Benchmark for UPt3 (P63/mmc)

Plasma energy
- calculated, r²SCAN: 2.92 eV
- experiment: 2.6 eV (polycrystal, 1.2 K)

Lattice constant c
- calculated, PBEsol: 4.96 Å
- experiment: 4.9 Å (hcp)
- experiment: 4.899 Å (hexagonal)
- experiment: 4.898 Å (MgCd3 type)
- experiment: 4.897 Å (300 K)

C44
- calculated, r²SCAN: 32.7 GPa
- experiment: 37.4 GPa (hexagonal, single crystal, 300 K, pulse echo)
- experiment: 37.9 GPa (hexagonal, single crystal, 300 K, resonant ultrasound spectroscopy)
- experiment: 37.94 GPa (resonant ultrasound spectroscopy)
- experiment: 37.2 GPa (hexagonal, single crystal, 300 K, pulse echo)